formula	space group	method	computed energy band gap [eV]	measured
ScVO4	P2/c	DFT-HSE06	3.3	ScVO4 (I41/amd): optical gap = 3.49 eV (77 K, lowest band of the luminescence excitation spectrum)